Measurements on PbSe (Fm-3m) find a volume of 28.71 Å³/atom (diffraction). LDA predicts that rock-salt PbSe [Fm-3m] has a V/N of 27.6 Å3/atom.

LDA gives InGaAsSb [P3m1] an E_f of -0.14 eV/atom.

PBE+D3(BJ) predicts that alpha-MgCl2 [R-3m] has a wavenumber of the lowest-lying optical phonon at the Brillouin zone centre (negative if imaginary) of 156.9 cm^-1.

PBEsol gives a sheet of Bi2Se3 a wavenumber of the lowest-lying optical phonon at the Brillouin zone centre (negative if imaginary) of 41.41 cm^-1.

WC predicts that AlCMn3 [Pm-3m] (magnetic ordering: ferromagnetic) has a computed energy gap of 0.00 eV.

PET-OMat-S (machine-learned potential) gives Ni2InSn [Fm-3m] a bulk modulus K of 114 GPa.

SevenNet-l3i5 (machine-learned potential) gives Br2CuLi [P4/mmm] an E_f of -0.87 eV/atom.

MACE-MPA-0 (machine-learned potential) gives MoC2 [P6222] a V/N of 9.0 Å3/atom.

PET-OMat-S (machine-learned potential) predicts that Mo2Nb3W2 [Fmm2] (ε_biax = +0.75% in the (001) plane) has a strain energy of 1.908 meV/atom and a mean in-plane stress (negative in compression) of 2.328 GPa.

Measurements on O2Zr (P42/nmc) find a Young's modulus of 200 GPa (tetragonal, ceramic). Measurements on O2Zr (baddeleyite, P21/c) find a shear modulus of 97 GPa. PBE predicts that O2Zr [P42/nmc] has a Hill-averaged shear modulus G_H of 49.00 GPa, an isotropic Young's modulus in the Voigt–Reuss–Hill (VRH) scheme of 132.4 GPa, a c11 of 330.5 GPa, a c12 of 203.8 GPa and a c13 of 40.09 GPa.

PBE gives ordered K0.5Li0.5TaO3 [R3m] (remark: doubtful) a conduction-band effective mass of 1.34 m₀.

r2SCAN gives CdGeMgO6W [R3] a direction-averaged hole mass m_h (harmonic mean) of 1.875 m₀.

PBE predicts that MgO3Zn2 [Imm2] has a cell parameter a of 3.278 Å, a lattice parameter b of 9.799 Å, a lattice parameter c of 4.599 Å, a crystallographic density D_x of 4.566 g/cm^3 and a mean distance to the closest neighbouring atom of 1.991 Å.

r2SCAN+D3(BJ) gives MoSeTe [P-6m2] a bulk modulus K of 46 GPa.

PBEsol predicts that CdZnSn2O6 [R3] has an E_f of -1.56 eV/atom.

PBE gives B1 CNb a N(E) within ~0.2 eV of E_F of 0.373 states/eV per atom and a ⟨v_F⟩ of 7.995 10⁵ m/s.

PBEsol gives HgMgTe3Zn [Imm2] (-1% axial strain in the [010] direction) a conduction-band effective mass of 0.07 m₀.

SevenNet-l3i5 (machine-learned potential) gives O3SiSn [P2/c] a Debye temperature (elastic) of 420.3 K.

PBE predicts that GePbSn2 [Pm] has an E_f of 0.13 eV/atom.

WC predicts that Fe7Ni [C2/m] (ε_biax = +2% in the (001) plane) has a net magnetization of 1.97 μB/atom.

PET-OMat-S (machine-learned potential) gives NbO8TiV2 [Pm] (remark: doubtful: it relaxed to a cell whose proportions differ from the given one's by over 8%) a bulk modulus K of 98 GPa.

PET-OMat-S (machine-learned potential) gives HfN2V [P-6m2] a Hill-averaged shear modulus G_H of 122.6 GPa, an isotropic Young's modulus in the Voigt–Reuss–Hill (VRH) scheme of 319.5 GPa, a c11 of 461.4 GPa, a c12 of 144.9 GPa, a c13 of 175.0 GPa and a c33 of 539.2 GPa.

PET-OMat-S (machine-learned potential) gives Al2Ga [P-3m1] (+2.4% (0001) biaxial strain, out-of-plane dimension fixed) a strain energy of 7.248 meV/atom and a mean in-plane stress (negative in compression) of 2.811 GPa.

PBE+D3(BJ) predicts that NbPtS4 [P2/m] (at 0.5 GPa) has a longest Nb–X distance (X = first-shell neighbor) of 2.484 Å and a volume change of -1.243 %.